Simulation summary

8H-carborundum, (0001) biaxial strain, ε = +1%
functional: PET-OMat-S (machine-learned potential)
atomic volume: 11 Å3/atom
experimental value: unstrained SiC (8-layer polytype, P63mc): volume 10.34 Å³/atom (diffraction)

Mg$_2$SnK$_2$Te$_4$ in C2/m
functional: PET-OMat-S (machine-learned potential)
atomic volume: 36 Å3/atom

ZnFr$_4$As$_2$ in R$\bar{3}$m
functional: PET-MAD-S 1.6 (machine-learned potential)
atomic volume: 46 Å3/atom

W$_3$S$_8$O in Cmmm, 8 GPa
functional: r2SCAN meta-GGA
atomic volume: 24 Å3/atom

bcc wolfram, [111] axis strained uniaxially by +1%
functional: TM
atomic volume: 16 Å3/atom
experimental value: unstrained W (Im-3m): volume 15.85 Å³/atom (diffraction)

Al$_2$TiSi$_2$ in P$\bar{3}$m1
functional: DFT-LDA
atomic volume: 16 Å3/atom

WAs in P4/nmm
functional: LAK
atomic volume: 16 Å3/atom

AlGaO3 in Cmc21
functional: SCAN+rVV10
atomic volume: 10 Å3/atom

lithium fluoride (LiF) in P6$_3$/mmc
functional: HSEsol+SOC
atomic volume: 9 Å3/atom
experimental value: LiF (Fm-3m): volume 8.17 Å³/atom (diffraction)

VO in P4/nmm
functional: HSEsol
atomic volume: 8 Å3/atom
experimental value: VO (Fm-3m): volume 8.74 Å³/atom (diffraction)

NaK$_2$H$_2$F in Cmcm
functional: MS0
atomic volume: 19 Å3/atom

Li$_2$AuZr in Pmm2
functional: PET-MAD-S 1.6 (machine-learned potential)
remark: doubtful: it relaxed to a cell whose proportions differ from the given one's by over 8%
atomic volume: 18 Å3/atom

Zr2InAl in P4/mmm
functional: PET-MAD-S 1.6 (machine-learned potential)
atomic volume: 21 Å3/atom

SnAlCu in F$\bar{4}$3m
functional: DFT (PBEsol)
atomic volume: 18 Å3/atom

AuPdCa$_2$ in Fm$\bar{3}$m
functional: PET-OMat-S (machine-learned potential)
atomic volume: 23 Å3/atom

diamond cubic elemental tin
functional: TM
atomic volume: 34 Å3/atom
experimental value: volume 34.19 Å³/atom (diffraction)